Calculated properties

Within HISS+SOC, Cd2SnTl2Te4 in C2/m, No. 12 is found to have a theoretical smallest direct gap of 1.466 eV and a directionally averaged hole effective mass (harmonic mean) of 0.296 m₀.
Within B3LYP+SOC, Au2CdI4 in I-42m (on the lattice of Ag2CdI4) is found to have a theoretical smallest direct gap of 1.824 eV.
Within WC, ordered Cd0.25Zn0.75S in P-4m2, No. 115 is found to have a theoretical smallest direct gap of 1.562 eV. Measurements on Cd0.25Zn0.75S (alloy, P63mc) find a band gap of 3.2 eV (film, optical absorption).
NbCsRb2O4 in I-42m, No. 121 was studied in DFT (PBEsol), where its theoretical smallest direct gap equals 3.469 eV.